1. LaSbS (space group P4/nmm), start: HSE06: G₀W₀@HSE06 with spin-orbit coupling G₀W₀ margin of the topological class 0.96 eV
2. Sb2S3 (space group R-3m): r2SCAN+rVV10 formation energy from the elements -0.24 eV/atom [observed: Sb2S3 (amorphous): formation enthalpy = -151 kJ/mol (298 K, orange form)]
3. K1 Nb1 O6 Sr1 V1 (space group Fddd), double counting: following, bands: pbesol, kelvin: 600: PBEsol+DMFT at 600 K, paramagnetic DMFT-calculated electronic gap of the paramagnet 0.0 eV, DFT+DMFT mass enhancement factor 1.84, γ$_{DMFT}$ per f.u. 11.5 mJ/(mol K²), largest persistent on-site moment along one axis in the paramagnetic DMFT solution 0.59 μ_B, max. local √⟨m_z²⟩ (DMFT) 1.58 μ_B
4. I2 La2 S1 (space group R-3m), (0001) surface plane: r2SCAN+rVV10 WF 3.96 eV
5. tantalum vanadium nitride (Ta$_2$VN$_5$) (space group C2/m): DFT-r2SCAN mass per unit volume 8.19 g/cm³, energy relative to competing phases 133 meV atom⁻¹, cohesive energy (E$_{coh}$) 6.62 eV/atom
6. palladium gallium oxide (PdGa$_2$O$_3$) (space group P-1): DFT-r2SCAN volume per atom 11.5 Å³/atom
7. zinc germanium nitride (ZnGeN$_2$) (space group P3m1): DFT-r2SCAN volume per atom 11.5 Å³/atom [observed: ZnGeN2 (Pna21): volume = 11.40 Å³/atom (diffraction)]
8. CrAgAl2 (space group Pmma): DFT-r2SCAN largest atomic magnetic moment 3.35 μ_B, μ$_{0M}$ 0.00 T, abs((N_↑ − N_↓)/(N_↑ + N_↓)) at E$_F$ 0.00 %, min(E$_{non}$-FM) − E$_{FM}$ -204 meV per magnetic atom
9. SrCu3O4 (space group Pmmm): r2SCAN+U largest atomic magnetic moment 0.63 μ_B, μ$_{0M}$ 0.00 T, min(E$_{non}$-FM) − E$_{FM}$ -17 meV per magnetic atom
10. potassium cyanide (KCN) (space group Cc): the RPA on two polymorphs random-phase approximation (RPA) correction to the energy with respect to the initial structure 0.0 meV atom⁻¹, RPA relative energy (starting structure as zero) 0.0 meV atom⁻¹, reduction in the energy above the starting structure due to the RPA correction 0.0 meV atom⁻¹
11. Cr1 F7 O2 Tc2 (space group C2): r2SCAN+U largest atomic magnetic moment 2.39 μ_B, μ$_{0M}$ 0.00 T, min(E$_{non}$-FM) − E$_{FM}$ -127 meV per magnetic atom
12. Ba2SbI (space group R-3m), (0001) surface: DFT-r2SCAN surface energy 0.27 J m⁻²
13. palmierite-type barium orthovanadate, (10-11) surface plane: DFT-r2SCAN surface energy 0.66 J m⁻²
14. tungsten molybdenum sulfide (WMoS$_8$) (space group P1): r2SCAN+rVV10 mass per unit volume 3.85 g/cm³, energy relative to competing phases 24 meV atom⁻¹, cohesive energy (E$_{coh}$) 4.45 eV/atom
15. S (space group Pnnm), (100) surface: r2SCAN+D4 surface energy 0.11 J m⁻²
16. Ru2Si3 (space group P21/c): DFT-r2SCAN volume per atom 13.7 Å³/atom [observed: Ru2Si3 (P-4c2): volume = 13.47 Å³/atom (diffraction)]
17. La2YRhO6 (space group P21/c): DFT-r2SCAN mass per unit volume 6.75 g/cm³, energy relative to competing phases 36 meV atom⁻¹, cohesive energy (E$_{coh}$) 6.49 eV/atom
18. intermetallic ScHfPt$_6$ (space group Fm-3m): DFT-r2SCAN shear modulus 106 GPa, E 277 GPa
19. radium iron oxide (Ra$_3$Fe$_4$O$_9$) (space group Im-3): r2SCAN+U volume per atom 18.8 Å³/atom
20. Ti2CuBe3 (space group P63/mmc), (0001) surface: DFT-r2SCAN surface energy 2.43 J m⁻²
21. copper antimonide (CuSb$_2$) (space group Pa-3): r2SCAN+rVV10 net spin moment 0.00 μB/atom
22. botallackite (copper oxychloride): r2SCAN+rVV10 net spin moment 0.00 μB/atom
23. Rb3SmSb2 (space group Cmce): r2SCAN+rVV10 formation energy from the elements -0.74 eV/atom
24. chromium germanide (Cr$_5$Ge) (space group Cmmm): DFT-r2SCAN formation energy from the elements 0.03 eV/atom
25. titanium ruthenium oxide (TiRuO$_4$) (space group P-42$_1$m): r2SCAN+U formation energy from the elements -2.26 eV/atom
26. vanadium chromium germanide (VCrGe$_2$) (space group Amm2): DFT-r2SCAN formation energy from the elements -0.09 eV/atom
27. Sr2MnO3 (space group Immm): DFT-r2SCAN (remark: the magnetic order is undecided) largest atomic magnetic moment 3.02 μ_B, μ$_{0M}$ 0.46 T, abs((N_↑ − N_↓)/(N_↑ + N_↓)) at E$_F$ 6 %, min(E$_{non}$-FM) − E$_{FM}$ 0.0 meV per magnetic atom
28. C1 Mn6 N2 (space group I4$_1$/amd): r2SCAN+rVV10 formation energy from the elements -0.35 eV/atom
29. zirconium oxide (Zr$_5$O$_3$) (space group P2$_1$): DFT-r2SCAN mass per unit volume 6.90 g/cm³, energy relative to competing phases 14 meV atom⁻¹, cohesive energy (E$_{coh}$) 6.82 eV/atom, DOS(E$_F$) 0.22 per eV per atom
30. Al2 B2 Mn4 Mo2 Zn3 (space group Cmmm): DFT-r2SCAN largest atomic magnetic moment 3.83 μ_B, μ$_{0M}$ 0.00 T, abs((N_↑ − N_↓)/(N_↑ + N_↓)) at E$_F$ 0.00 %, min(E$_{non}$-FM) − E$_{FM}$ -32 meV per magnetic atom
31. strontium rhodium germanide (SrRh$_5$Ge$_3$) (space group P6$_3$/m), NSP calculation: DFT-r2SCAN calculated bandgap 0.00 eV
32. La3Y2Si5 (space group Cmcm): DFT-r2SCAN volume per atom 24.4 Å³/atom